Computed values

Formula  Space group  Theory  V/N [Å3/atom]  expt.
GeSi2O6  C222  PET-OMat-S (machine-learned potential)  15  -
rutile VO2  P42/mnm  PBE  10  volume 9.77 Å³/atom (diffraction)